DFT results

Task: estimate the GGA-PBEsol result for 3C-Ag.
Answer: DOS within ~0.2 eV of E_F 0.262 states/eV per atom, mean magnitude of the group velocity on the Fermi surface 14.20 10⁵ m/s, Hill-averaged shear modulus G_H 36.13 GPa, polycrystalline Young's modulus (Hill) 98.45 GPa, single-crystal elastic constant C11 145.0 GPa and single-crystal elastic constant C12 106.5 GPa
Measurements on it find a shear modulus of 30.3 GPa (293 K, isotropic aggregate), a Young's modulus of 82.7 GPa (fcc), a C11 of 123 GPa and a C12 of 93 GPa (single crystal, 300 K).

Task: estimate the GGA-PBE result for ordered ScVGe0.5Si0.5 (P4mm, no. 99) (uniaxial strain ∥ [100]: +2%, transverse dimensions constant).
Answer: DOS within ~0.2 eV of E_F 0.912 states/eV per atom, degree of spin polarisation around E_F 8.12 %, maximum spin magnetic moment on a single atom 0.162 Bohr magnetons, strain-induced change in total energy 2.926 meV per atom and uniaxial stress σ (positive in tension) 2.640 GPa

Task: estimate the LDA result for ordered MoS1.75Se0.25 (Pm, no. 6).
Answer: theoretical smallest valence-to-conduction band gap at the same k-point 1.307 eV

Q: What does CHGNet 0.3.0 (machine-learned potential) give for cubic CsPbBr3 (+2.4% axial strain in the [110] direction)?
A: The mean atomic volume is 43.9 Å3/atom.
Measurements on unstrained CsPbBr3 (Pm-3m) find a volume of 40.45 Å³/atom (diffraction).

Task: estimate the GGA-PBEsol result for MgTi4O8 (R-3m, no. 166) ((0001) in-plane biaxial strain of +1.5%).
Answer: mean atomic volume 11.3 Å3/atom

Q: What does GGA-PBEsol give for Sr2ZrSnO6 (P4/m)?
A: The theoretical smallest valence-to-conduction band gap at the same k-point is 3.820 eV.

Q: What does GGA-PBEsol give for ordered Hf0.5Ti0.5VO4 (P2, no. 3)?
A: The mean atomic volume is 11.6 Å3/atom.

Q: What does GGA-PBE give for TiCu (P-6m2, no. 187) (pressurized to 7.5 GPa)?
A: The DOS within ~0.2 eV of E_F is 0.970 states/eV per atom and the mean magnitude of the group velocity on the Fermi surface is 3.140 10⁵ m/s.

Q: What does GGA-PBEsol give for ordered Hf0.25Zr0.25Ti0.5O2 (Pmm2, no. 25) (pressurized to 7.5 GPa)?
A: The theoretical bandgap is 2.27 eV.

Q: What does SevenNet-l3i5 (machine-learned potential) give for Ga5AlN5As (Cm, no. 8)?
A: The mean atomic volume is 13.1 Å3/atom.

Task: estimate the GGA-PBEsol result for HfVN2F2 (Pm, no. 6).
Answer: shortest center-to-vertex distance in the Hf coordination polyhedron 2.011 angstrom and maximum first-shell Hf–neighbour separation r_max 2.235 angstrom

Q: What does PET-MAD-S 1.6 (machine-learned potential) give for MgZn2S2Se (P3m1, no. 156)?
A: The bulk modulus K is 64 GPa.

Task: estimate the GGA-PBE result for NaSb (Fd-3m, no. 227) (remark: without LO-TO splitting).
Answer: highest phonon wavenumber at q = 0 (without LO–TO splitting) 141 cm-1

Task: estimate the rigid-ion Morse (force field) result for Ba3SnTi2O9 (P4/mmm, no. 123).
Answer: mean atomic volume 13.2 Å3/atom

Q: What does r²SCAN give for Mn2V4O13 (Fmmm, no. 69)?
A: The magnetic moment per atom is 0.42 μB per atom.

Task: estimate the GFN1-xTB (tight binding) result for beta-Si3N4 (uniaxial strain ∥ [0001]: +1.6%, transverse dimensions constant).
Answer: theoretical smallest valence-to-conduction band gap at the same k-point 5.270 eV
Experimentally, unstrained Si3N4 (γ, spinel, Fd-3m) has a band gap of 5.05 eV (direct).